Computed values

Sc₃RuIr₂Pb₃ [P-62m] was studied in PET-OMAD-S (machine-learned potential) (remark: without LO-TO splitting), where its top zone-centre optical mode equals 235 cm⁻¹. Cd2ZnSe2Te [I-4m2] was studied in DFT (r2SCAN) (remark: without LO-TO splitting), where its top zone-centre optical mode equals 190 cm⁻¹. Within DFT (PBEsol), InAlS₃ [R3c] (under biaxial strain of -1% in the (0001) plane) (remark: without LO-TO splitting) is found to have a top zone-centre optical mode of 375 cm⁻¹. C₆H₂F₄O₂ [P2₁/c] (under biaxial strain of +2% in the (010) plane) was studied in HSE06+D3(BJ) (remark: without LO-TO splitting), where its top zone-centre optical mode equals 3531 cm⁻¹. Within MACE-MPA-0 (machine-learned potential), Pb₃Mg₂Se₅ [R-3m] (remark: without LO-TO splitting) is found to have a top zone-centre optical mode of 271 cm⁻¹. Within SevenNet-l3i5 (machine-learned potential), TiRu₄NiAl₂ [R-3m] (remark: without LO-TO splitting) is found to have a top zone-centre optical mode of 304 cm⁻¹. Within EAM (force field), Fe₂CoNi [P4/mmm] (remark: doubtful: it relaxed to a cell whose proportions differ from the given one's by over 8%; without LO-TO splitting) is found to have a top zone-centre optical mode of 278 cm⁻¹. Within DFT (PBEsol), FeCoIn [I4mm] (remark: without LO-TO splitting) is found to have a top zone-centre optical mode of 258 cm⁻¹. Hf₄Ru₅Li [P4/mmm] was studied in DFT (PBEsol) (remark: without LO-TO splitting), where its top zone-centre optical mode equals 503 cm⁻¹. Within MACE-MPA-0 (machine-learned potential), Pb₂HfSnO₆ [P4/mmm] (remark: without LO-TO splitting) is found to have a top zone-centre optical mode of 716 cm⁻¹. La₂Al [Pnma] was studied in PET-OMat-S (machine-learned potential) (remark: without LO-TO splitting), where its top zone-centre optical mode equals 216 cm⁻¹. Ga2InNAs2 [P3m1] was studied in PET-OMat-S (machine-learned potential) (remark: without LO-TO splitting), where its top zone-centre optical mode equals 537 cm⁻¹. Experiment gives CO2 (alpha-CO2 (cubic), Pa-3) a highest zone-centre phonon of 2344 cm⁻¹ (film, 65 K, infrared transmission spectroscopy). CO₂ [Pnma] was studied in r2SCAN+D3(BJ) (remark: without LO-TO splitting), where its top zone-centre optical mode equals 2417 cm⁻¹. Fe₃RhSi₄ [R3] was studied in hybrid DFT (HSE06) (remark: doubtful; without LO-TO splitting), where its top zone-centre optical mode equals 430 cm⁻¹. CsMg4SbP2 [P4/mmm] was studied in DFT (PBEsol) (remark: without LO-TO splitting), where its top zone-centre optical mode equals 326 cm⁻¹. Within MACE-MPA-0+D3(BJ) (machine-learned potential), Hg₂Zn₅Se₇ [I-4m2] (remark: without LO-TO splitting) is found to have a top zone-centre optical mode of 230 cm⁻¹. Within DFT (PBEsol), TiRhP [Pnma] (remark: without LO-TO splitting) is found to have a top zone-centre optical mode of 442 cm⁻¹. Within DFT (PBEsol), Hg₂Zn₃S₄Se [I-4m2] (remark: without LO-TO splitting) is found to have a top zone-centre optical mode of 300 cm⁻¹. Pb₂Sb₂Te₃S₂ [Cm] was studied in MACE-MPA-0 (machine-learned potential) (remark: without LO-TO splitting), where its top zone-centre optical mode equals 239 cm⁻¹. Within PET-OMat-S (machine-learned potential), Mn₃Fe₃PtCo [P4mm] (remark: without LO-TO splitting) is found to have a top zone-centre optical mode of 270 cm⁻¹. Within EAM (force field), CoAu₄Ni₂Cu [P4mm] (remark: without LO-TO splitting) is found to have a top zone-centre optical mode of 209 cm⁻¹. Within MACE-MPA-0+D3(BJ) (machine-learned potential), C₆H₁₆Cu₂N₂O₁₂ [P-1] (under 0.5 GPa) (remark: without LO-TO splitting) is found to have a top zone-centre optical mode of 3375 cm⁻¹. Within PET-MAD-S 1.6 (machine-learned potential), Sr4Cu4AsPBi2 [P-6m2] (remark: without LO-TO splitting) is found to have a top zone-centre optical mode of 209 cm⁻¹. CoNiAl₂ [P4/mmm] was studied in EAM (force field) (remark: without LO-TO splitting), where its top zone-centre optical mode equals 292 cm⁻¹. Within DFT (PBEsol), Ca₂Zn₂S₃Se [P3m1] (remark: without LO-TO splitting) is found to have a top zone-centre optical mode of 359 cm⁻¹. When CuInS2 (I-42d) is measured, the highest zone-centre phonon is 328 cm⁻¹ (infrared spectroscopy). Within WC, CuAu-ordered CuInS2 [P-4m2] (remark: without LO-TO splitting) is found to have a top zone-centre optical mode of 304 cm⁻¹. Within MACE-MPA-0 (machine-learned potential), CoNiCu [P3m1] (remark: without LO-TO splitting) is found to have a top zone-centre optical mode of 245 cm⁻¹. Within DFT (PBEsol), LiBrF₆ [R-3m] (remark: without LO-TO splitting) is found to have a top zone-centre optical mode of 567 cm⁻¹. C₉H₅N [P-1] (under 0.5 GPa) was studied in rVV10 (remark: doubtful: the cell isn't fully relaxed; without LO-TO splitting), where its top zone-centre optical mode equals 3135 cm⁻¹. BaAgPO4 [I-4] was studied in SevenNet-0 (machine-learned potential) (remark: without LO-TO splitting), where its top zone-centre optical mode equals 924 cm⁻¹. Pb₂AlTaO₆ [Fm-3m] was studied in DFT (PBEsol) (remark: without LO-TO splitting), where its top zone-centre optical mode equals 826 cm⁻¹. H-type La₂Si₂O₇ (-0.75% uniaxial strain parallel to [010]) was studied in DFT (PBEsol) (remark: without LO-TO splitting), where its top zone-centre optical mode equals 1007 cm⁻¹.